Calculated properties

1. L10 NiCu: DFT-LDA average electron speed at the Fermi level 3.108 10⁵ m/s
2. PbCdSeTe (space group R3m): PET-OMat-S (machine-learned potential) C44 15.86 GPa, Hill-averaged Poisson ratio 0.345, longitudinal acoustic velocity (polycrystalline average) 2.994 km s⁻¹, transverse wave speed cT in a polycrystalline solid 1.458 km s⁻¹, θD from elastic constants 158.1 K
3. SrFeO2 (strontium iron oxide) (space group P4/mmm, #123), (001) biaxial strain, ε∥ = +2.4%, ε⊥ = 0: DFT (PBE) density of electronic states g(E) within roughly 0.2 eV on either side of the Fermi level 0.492 states/eV per atom, average electron speed at the Fermi level 3.193 10⁵ m/s, spin polarization near the Fermi level -69.96 %, maximum spin magnetic moment on a single atom 2.896 μ_B; vs measured: unstrained SrFeO2 (P4/mmm): ordered moment = 3.6 μB (for Fe, 10 K, neutron powder diffraction)
4. ZnSnN2 (zinc tin nitride) (space group R3m, #160), in the unit cell of ZnGeN2: DFT (PBEsol) average nearest-neighbor distance 1.931 Å, mean Sn-site bond distance (CN = 4) 2.001 Å
5. In2GaN2As (space group Imm2, #44): r2SCAN meta-GGA compression modulus 112 GPa
6. La3Y3TaNbO14 (space group P1, #1), -1.6% biaxial strain parallel to (001): SCAN calculated Eg 3.52 eV
7. Mg7PbSe6Te2 (space group Amm2), +2.4% uniaxial strain along [001]: r2SCAN meta-GGA calculated Eg 2.08 eV
8. BN (space group F-43m, #216), +1% biaxial strain parallel to (001): PBE+D4 mean atomic volume 6.0 Å³ per atom; vs measured: unstrained BN (F-43m): volume = 5.91 Å³/atom (diffraction)
9. ordered Mg0.5Zn0.5O (space group P3m1, #156), P3m1-ordered, unlike-pair fraction 12%: DFT (PBEsol) mass per unit volume 4.258 g/cm3, average nearest-neighbor distance 1.973 Å, cell parameter a 3.263 Å, cell parameter along the c axis 20.59 Å
10. ordered Cd0.75Zn0.25S (space group P-43m, #215): DFT (PBEsol) mean atomic volume 23.2 Å³ per atom
11. In2GeSnO7 (space group Cm, #8): MACE-MPA-0 (machine-learned potential) G_VRH 41.17 GPa, Young's modulus (Voigt–Reuss–Hill average) 108.4 GPa, Hill-averaged Poisson ratio 0.316, longitudinal acoustic velocity (polycrystalline average) 5.222 km s⁻¹, transverse wave speed cT in a polycrystalline solid 2.708 km s⁻¹, θD from elastic constants 371.5 K
12. WS3 (space group Pm-3m), +2.4% biaxial strain in the (111) plane, other dimensions held: PET-OMAD-S (machine-learned potential) lowest optical phonon frequency at Γ (imaginary shown as negative) -60.17 cm⁻¹
13. CuGaS2 (space group P4/mmm), +1% uniaxial strain along [001]: DFT (PBEsol) density of electronic states g(E) within roughly 0.2 eV on either side of the Fermi level 0.374 states/eV per atom, average electron speed at the Fermi level 7.034 10⁵ m/s, strain energy 0.829 meV/atom, uniaxial stress σ (positive in tension) 1.690 GPa
14. δ′-NbN: RPBE density of electronic states g(E) within roughly 0.2 eV on either side of the Fermi level 0.333 states/eV per atom, average electron speed at the Fermi level 4.111 10⁵ m/s, relative energy E_rel vs. the WC-type polymorph 159.1 meV/atom
15. Ba2FeTeO6 (space group P4/mmm, #123), P4/mmm-ordered, unlike-pair fraction 67%: DFT (PBEsol) mean atomic volume 13.6 Å³ per atom
16. CdHg4ZnSe6 (cadmium mercury zinc selenide) (space group Cm, #8), in the unit cell of CdHg4ZnS6: rVV10 calculated min. direct gap 0.376 eV
17. ordered Hf0.5Zr0.5N (space group P-6m2, #187), uniaxially strained by -3% along [0001]: r2SCAN meta-GGA average lateral strain 0.563 %
18. TiTaC (titanium tantalum carbide) (space group R3m, #160): RPBE density of electronic states g(E) within roughly 0.2 eV on either side of the Fermi level 0.706 states/eV per atom, average electron speed at the Fermi level 3.461 10⁵ m/s
19. TiTaNb5N7 (titanium tantalum niobium nitride) (space group I4mm, #107): DFT (PBE) density of electronic states g(E) within roughly 0.4 eV on either side of the Fermi level 0.451 states/eV per atom
20. Ni3Au3Sn2 (space group Pm), +1% biaxial strain in the (001) plane: DFT (PBE) calculated Eg 0.00 eV
21. LiW2O6 (lithium tungsten oxide) (space group Fm-3m, #225): PET-OMAD-S (machine-learned potential) mean atomic volume 12.5 Å³ per atom
22. B2 SiRu, under an applied pressure of 3 GPa: optB88-vdW mean atomic volume 12.7 Å³ per atom
23. Rb4ZrSe4 (rubidium zirconium selenide) (space group P-43m, #215), +1% biaxial strain parallel to (110): DFT (PBE) calculated Eg 2.63 eV
24. Ga2Al2PAs3 (space group P-4m2), +1% biaxial strain in the (001) plane: r2SCAN meta-GGA strain perpendicular to the (001) plane -0.945 %